Compound & Space group & experiment & Functional & Result \\
\hline
C16 Al2Cu & - & volume = 14.96 Å³/atom (diffraction) & EAM (force field) & volume per atom 14.7 Å³ per atom \\
PtCu3 & Pm-3m & - & DFT-PBE & density of electronic states g(E) within roughly 0.2 eV on either side of the Fermi level 0.449 states/eV per atom \\